Ni₃Pt₇B (nickel platinum boride) (No. 63) by DFT (r2SCAN) (remark: the magnetic order is undecided) => maximum on-site magnetic moment 1.04 μ_B, saturation magnetic polarisation J_s 0.30 T, Fermi-level spin polarization magnitude 17 %, magnetic energy difference ΔE = E_other − E_FM (lowest-energy other order) 2 meV per magnetic atom
Ag7Nb8O24 (R3) by DFT (r2SCAN) => maximum on-site magnetic moment 0.12 μ_B, Fermi-level spin polarization magnitude 90 %, magnetic energy difference ΔE = E_other − E_FM (lowest-energy other order) 10 meV per magnetic atom
Mo₈N₅ (molybdenum nitride) (No. 115) by DFT (r2SCAN) (remark: the magnetic order is undecided) => maximum on-site magnetic moment 0.18 μ_B, saturation magnetic polarisation J_s 0.00 T, Fermi-level spin polarization magnitude 0.00 %, magnetic energy difference ΔE = E_other − E_FM (lowest-energy other order) -3 meV per magnetic atom
Li₄Cr₂Si₃O₁₀ (No. 15) by r2SCAN+U => maximum on-site magnetic moment 3.11 μ_B, saturation magnetic polarisation J_s 0.00 T, magnetic energy difference ΔE = E_other − E_FM (lowest-energy other order) -15 meV per magnetic atom
Mn3N (Cmmm) by DFT (r2SCAN) => maximum on-site magnetic moment 4.05 μ_B, saturation magnetic polarisation J_s 0.06 T, Fermi-level spin polarization magnitude 24 %, magnetic energy difference ΔE = E_other − E_FM (lowest-energy other order) -159 meV per magnetic atom
NiGe(OH)₆ (No. 4) by r2SCAN+U (remark: the magnetic order is undecided) => maximum on-site magnetic moment 1.71 μ_B, saturation magnetic polarisation J_s 0.21 T, magnetic energy difference ΔE = E_other − E_FM (lowest-energy other order) 0.0 meV per magnetic atom
Mn₄SiP₃ (No. 6) by DFT (r2SCAN) (remark: the magnetic order is undecided) => maximum on-site magnetic moment 2.45 μ_B, saturation magnetic polarisation J_s 0.00 T, Fermi-level spin polarization magnitude 0.00 %, magnetic energy difference ΔE = E_other − E_FM (lowest-energy other order) -15 meV per magnetic atom
MgCr2Pd5Pt4 (P4/mmm) by DFT (r2SCAN) => maximum on-site magnetic moment 3.30 μ_B, saturation magnetic polarisation J_s 0.00 T, Fermi-level spin polarization magnitude 0.00 %, magnetic energy difference ΔE = E_other − E_FM (lowest-energy other order) -68 meV per magnetic atom
AlB2-type manganese diboride by DFT (r2SCAN) => maximum on-site magnetic moment 2.90 μ_B, saturation magnetic polarisation J_s 0.00 T, Fermi-level spin polarization magnitude 0.00 %, magnetic energy difference ΔE = E_other − E_FM (lowest-energy other order) -212 meV per magnetic atom; vs measured: ordered moment 2.6 μB (for Mn, 77 K), saturation moment per atom 0.19 μB (per Mn atom, corrected for Mn3B4 impurity)
vanadium(II) fluoride (No. 164) by r2SCAN+U+rVV10 => maximum on-site magnetic moment 2.27 μ_B, saturation magnetic polarisation J_s 0.00 T, magnetic energy difference ΔE = E_other − E_FM (lowest-energy other order) -11 meV per magnetic atom
SrCo₂F₆ (strontium cobalt fluoride) (No. 8) by DFT (r2SCAN) => maximum on-site magnetic moment 2.57 μ_B, saturation magnetic polarisation J_s 0.00 T, magnetic energy difference ΔE = E_other − E_FM (lowest-energy other order) -61 meV per magnetic atom
Ba₆La₃Cu₆Ta₃O₂₅ (No. 65) by DFT (r2SCAN) => maximum on-site magnetic moment 0.51 μ_B, saturation magnetic polarisation J_s 0.00 T, Fermi-level spin polarization magnitude 0.00 %, magnetic energy difference ΔE = E_other − E_FM (lowest-energy other order) -15 meV per magnetic atom
Ta₃Mn₃N (tantalum manganese nitride) (No. 109) by DFT (r2SCAN) (remark: the magnetic order is undecided) => maximum on-site magnetic moment 3.09 μ_B, saturation magnetic polarisation J_s 0.32 T, Fermi-level spin polarization magnitude 22 %, magnetic energy difference ΔE = E_other − E_FM (lowest-energy other order) -60 meV per magnetic atom
MnFeCoSi (F-43m) by DFT (r2SCAN) => maximum on-site magnetic moment 2.82 μ_B, saturation magnetic polarisation J_s 1.08 T, Fermi-level spin polarization magnitude 98 %, magnetic energy difference ΔE = E_other − E_FM (lowest-energy other order) 59 meV per magnetic atom; vs measured: ordered moment 2.22 μB (polycrystal, for Mn, 295 K, XMCD sum rules), saturation moment per atom 0.8825 μB (single crystal, 50 K, magnetometry)
Ba₈Y₄CuW₃O₂₄ (No. 139) by r2SCAN+U => maximum on-site magnetic moment 0.71 μ_B, saturation magnetic polarisation J_s 0.00 T, magnetic energy difference ΔE = E_other − E_FM (lowest-energy other order) -8 meV per magnetic atom
MgNi₂O₄ (magnesium nickel oxide) (No. 51) by r2SCAN+U => maximum on-site magnetic moment 1.69 μ_B, saturation magnetic polarisation J_s 0.00 T, magnetic energy difference ΔE = E_other − E_FM (lowest-energy other order) -34 meV per magnetic atom
Rb₄Nb₁₉O₄₉ (rubidium niobium oxide) (No. 71) by DFT (r2SCAN) (remark: the magnetic order is undecided) => maximum on-site magnetic moment 0.16 μ_B, saturation magnetic polarisation J_s 0.01 T, Fermi-level spin polarization magnitude 26 %
Ni₅AlSi (nickel aluminum silicide) (No. 123) by DFT (r2SCAN) (remark: the magnetic order is undecided) => maximum on-site magnetic moment 0.08 μ_B, saturation magnetic polarisation J_s 0.05 T, Fermi-level spin polarization magnitude 48 %, magnetic energy difference ΔE = E_other − E_FM (lowest-energy other order) 1 meV per magnetic atom
Co12Pt17 (I-43m) by DFT (r2SCAN) => maximum on-site magnetic moment 2.23 μ_B, saturation magnetic polarisation J_s 0.93 T, Fermi-level spin polarization magnitude 55 %, magnetic energy difference ΔE = E_other − E_FM (lowest-energy other order) 50 meV per magnetic atom
rhombohedral nickel(II) sulfide by DFT (r2SCAN) => maximum on-site magnetic moment 0.57 μ_B, saturation magnetic polarisation J_s 0.00 T, Fermi-level spin polarization magnitude 0.00 %, magnetic energy difference ΔE = E_other − E_FM (lowest-energy other order) -5 meV per magnetic atom; vs measured: NiS (P63/mmc): ordered moment 1.5 μB (for Ni, just below the first-order magnetic transition)
Ba₄Ni₃Cr(P₂O₇)₄ (No. 1) by r2SCAN+U (remark: the magnetic order is undecided) => maximum on-site magnetic moment 3.12 μ_B, saturation magnetic polarisation J_s 0.12 T, magnetic energy difference ΔE = E_other − E_FM (lowest-energy other order) -3 meV per magnetic atom
AlTi₃O₈ (aluminum titanium oxide) (No. 59) by r2SCAN+U (remark: the magnetic order is undecided) => maximum on-site magnetic moment 0.59 μ_B, saturation magnetic polarisation J_s 0.09 T, magnetic energy difference ΔE = E_other − E_FM (lowest-energy other order) 0.0 meV per magnetic atom
hcp holmium by DFT (r2SCAN) (remark: 4f moments left out; the magnetic order is undecided) => maximum on-site magnetic moment 0.34 μ_B, saturation magnetic polarisation J_s 0.22 T, Fermi-level spin polarization magnitude 1 %, magnetic energy difference ΔE = E_other − E_FM (lowest-energy other order) 3.6 meV per magnetic atom; vs measured: ordered moment 9.5 μB (hexagonal, for Ho, neutron diffraction), saturation magnetisation 3.87 T
Zr₂₄RuW₇N₄₈ (zirconium ruthenium tungsten nitride) (No. 8) by DFT (r2SCAN) => maximum on-site magnetic moment 1.02 μ_B, saturation magnetic polarisation J_s 0.00 T, magnetic energy difference ΔE = E_other − E_FM (lowest-energy other order) -2 meV per magnetic atom
intermetallic Co₁₄Al (No. 136) by DFT (r2SCAN) => maximum on-site magnetic moment 2.05 μ_B, saturation magnetic polarisation J_s 1.77 T, Fermi-level spin polarization magnitude 68 %, magnetic energy difference ΔE = E_other − E_FM (lowest-energy other order) 180 meV per magnetic atom
MnCo3B4 (Pm) by DFT (r2SCAN) => maximum on-site magnetic moment 2.19 μ_B, saturation magnetic polarisation J_s 0.42 T, Fermi-level spin polarization magnitude 64 %, magnetic energy difference ΔE = E_other − E_FM (lowest-energy other order) 12 meV per magnetic atom; vs measured: Co0.75Mn0.25B (alloy, Pnma): saturation moment per atom 0.2646 μB (VSM)
L10-ordered MnGa by OFR2 => maximum on-site magnetic moment 2.59 μ_B, saturation magnetic polarisation J_s 1.14 T, Fermi-level spin polarization magnitude 24 %, magnetic energy difference ΔE = E_other − E_FM (lowest-energy other order) 53 meV per magnetic atom; vs measured: MnGa (L1_0, P4/mmm): saturation magnetisation 0.78 T
pyrochlore Bi₂Rh₂O₇ by SCAN (remark: the magnetic order is undecided) => maximum on-site magnetic moment 0.08 μ_B, saturation magnetic polarisation J_s 0.04 T, Fermi-level spin polarization magnitude 12 %, magnetic energy difference ΔE = E_other − E_FM (lowest-energy other order) 2 meV per magnetic atom
Cr2W2O9 (R-3c) by r2SCAN+U => maximum on-site magnetic moment 2.36 μ_B, saturation magnetic polarisation J_s 0.00 T, magnetic energy difference ΔE = E_other − E_FM (lowest-energy other order) -74 meV per magnetic atom
Ta11CrGe24 (C222) by DFT (PBEsol) => maximum on-site magnetic moment 0.94 μ_B, saturation magnetic polarisation J_s 0.00 T, Fermi-level spin polarization magnitude 0.00 %, magnetic energy difference ΔE = E_other − E_FM (lowest-energy other order) -5 meV per magnetic atom
intermetallic Y₄Pa₃Bi₇ (No. 12) by DFT (r2SCAN) => maximum on-site magnetic moment 1.39 μ_B, saturation magnetic polarisation J_s 0.00 T, Fermi-level spin polarization magnitude 0.00 %, magnetic energy difference ΔE = E_other − E_FM (lowest-energy other order) -23 meV per magnetic atom
Sc₂MgC (scandium magnesium carbide) (No. 194) by DFT (r2SCAN) => maximum on-site magnetic moment 0.11 μ_B, saturation magnetic polarisation J_s 0.00 T, Fermi-level spin polarization magnitude 0.00 %